DFT results

## Ag1 Ir1 Pt2 [Pmmm]
PBEsol+SOC results
density of states within about 0.2 eV of the Fermi level: 1.125 states/eV per atom

## Ge2 Sn1 Te4 [C2/m]
DFT-HSE06 results
calculated band gap: 0.00 eV

## Al3 Ga1 P3 Sb1 [Cm], under 4 GPa
PET-OMat-S (machine-learned potential) results
remark: without LO-TO splitting
highest zone-center phonon frequency: 439 cm⁻¹

## Pd2 Ta3 [I4/mmm], (001)-plane biaxial strain: -1%
r2SCAN-L results
density of states within about 0.2 eV of the Fermi level: 0.695 states/eV per atom
mean in-plane stress, positive in tension: -2.539 GPa

## Al1 Hf2 N3 [Immm]
DFT (LDA) results
density of states within about 0.2 eV of the Fermi level: 0.229 states/eV per atom

## Mo2 S2 Se1 Te1 [P1]
r2SCAN+D3(BJ) results
calculated band gap: 0.75 eV

## K1 Rh1 S1 Se1 [R3m]
DFT-r2SCAN results
hole mass (harmonic mean over directions): 1.400 m_e

## Al1 Na1 Se3 Sn1 Te1 [P1]
DFT-PBEsol results
lowest optical phonon at the zone centre (negative if imaginary): 41.49 cm⁻¹
mean electronic relative permittivity: 6.422
long-wavelength refractive index (mean over directions): 2.534

## C4 Cu1 Ga1 N2 P2 [Cmm2]
GAM results
remark: doubtful: it includes the strain energy of another functional's geometry
formation energy: 0.67 eV per atom

## Al1 Cu2 Ga1 O4 [Pmma]
DFT-HSE06 results
calculated band gap: 2.97 eV
observed: CuAl0.5Ga0.5O2 (alloy, R-3m): band gap 2.84 eV (optical absorption)

## Al2Ru [P4/mmm]
DFT-HSE06 results
density of states within about 0.2 eV of the Fermi level: 0.139 states/eV per atom

## La3SbBiAs [C2/c]
PET-OMat-S (machine-learned potential) results
transverse speed of sound in a polycrystal: 2.048 km/s
elastic Debye temperature: 209.8 K